Formula	Symmetry	System	Functional	Remark	Result	experiment
BaCa7Zn4S12	Pm	on the lattice of BaSr7Zn4S12	HSE06@PBE	-	calculated minimum direct band gap 3.386 eV	-
SnGeSi4	P3m1	-	DFT (r2SCAN)	-	atomic volume 22.8 Å³ per atom	-
GeBi2Te4	-	sheet, +1.6% biaxial strain in its plane	MACE-MPA-0 (machine-learned potential)	-	lowest Γ-point phonon frequency excluding acoustic modes (imaginary reported as negative) 25.34 cm^-1	-
NbMoS4	Pm	-	PBE+D3(BJ)	-	E_f -1.10 eV per atom	-
Sr2LaRuO6	R-3	(11-20) biaxial strain, ε = +3%	DFT-PBEsol	-	highest spin magnetic moment among all atomic sites 1.991 μB	-
PdAuIn4Sb4	C222	-	MACE-MPA-0 (machine-learned potential)	-	atomic volume 25.9 Å³ per atom	-
VSeTe	-	2D slab	AM05	-	conduction band minimum below the vacuum level 5.07 eV	-
MoAl3	I4/mmm	-	DFT-PBEsol	-	density of electronic states g(E) within roughly 0.2 eV on either side of the Fermi level 0.758 states/eV per atom; average vF 3.122 10⁵ m/s; C11 165.8 GPa; C12 189.2 GPa; C13 84.34 GPa; C33 268.9 GPa	-
InGaAlP3	Imm2	-2% biaxial strain in the (001) plane	DFT-PBE	-	lowest Γ-point phonon frequency excluding acoustic modes (imaginary reported as negative) 73.14 cm^-1; orientationally averaged electronic relative permittivity εr,∞ 9.903; zero-frequency electronic refractive index (directional average) 3.147	-
Sc5FeN6	P-3m1	-	PET-OMat-S (machine-learned potential)	-	atomic volume 10.8 Å³ per atom	-
ScAlBi2	R3m	-	PET-OMat-S (machine-learned potential)	-	lowest Γ-point phonon frequency excluding acoustic modes (imaginary reported as negative) 19.62 cm^-1	-
PbSnO3	Pm-3m	keeping the PbTiO3 lattice	AM05	-	calculated minimum direct band gap 2.956 eV	unstrained PbSnO3 (Fd-3m): band gap = 2.8 eV (powder, UV-vis diffuse reflectance)
CdHgSTe	P3m1	(0001) biaxial strain, ε = +0.8%	Stillinger-Weber (force field)	without LO-TO splitting	maximum zone-center phonon frequency (no LO-TO splitting) 324 cm^-1	-
MgSnO2	Pm	-	PBE+D3(BJ)	-	atomic volume 15.8 Å³ per atom	-
PbSiS4	P-4m2	-	r2SCAN+rVV10	without LO-TO splitting	maximum zone-center phonon frequency (no LO-TO splitting) 570 cm^-1	-
Zn3P2	Ia-3	-	DFT-PBEsol	doubtful: the gap is so narrow that the bands may be inverted	electron effective mass 0.25 m0	-
IrMnCoSi	F-43m	-	DFT-PBEsol	-	average vF 5.762 10⁵ m/s; shear modulus (VRH average) 87.63 GPa; E_VRH 235.8 GPa; C11 326.4 GPa; C12 218.1 GPa; C44 121.0 GPa	-
B2 AgZn	-	-	DFT (LDA)	-	density of electronic states g(E) within roughly 0.2 eV on either side of the Fermi level 0.236 states/eV per atom; average vF 14.81 10⁵ m/s	-
Ru2GeSi	P21	+1.5% uniaxial strain along [100]	mBJ	-	calculated minimum direct band gap 0.351 eV	unstrained RuSi0.5Ge0.5 (alloy, P213): band gap = 0.2 eV (electrical transport)
Au3CuSn4	P2/m	(010) biaxial strain, ε = -0.8%	DFT-PBE	-	density of electronic states g(E) within roughly 0.2 eV on either side of the Fermi level 0.349 states/eV per atom; energy relative to the unstrained structure 0.862 meV per atom; average of the two in-plane principal stresses (tension taken as positive) -0.707 GPa	-
3C-SiC	-	(110) biaxial strain, ε = -3%	Vashishta (force field)	-	energy relative to the unstrained structure 26.83 meV per atom; average of the two in-plane principal stresses (tension taken as positive) -14.24 GPa	-
GeSi2C2Sn	Cm	uniaxial strain ε = +1.5% along [010]	optB88-vdW	-	density of electronic states g(E) within roughly 0.2 eV on either side of the Fermi level 0.040 states/eV per atom	-
MgAl3	Cmmm	(001) biaxial strain, ε = +1.5%	DFT (r2SCAN)	doubtful	energy relative to the unstrained structure 1.820 meV per atom	-
SrLaGaO4	I4mm	-0.75% biaxial strain in the (110) plane	PBE+D3	-	electron effective mass 0.69 m0	-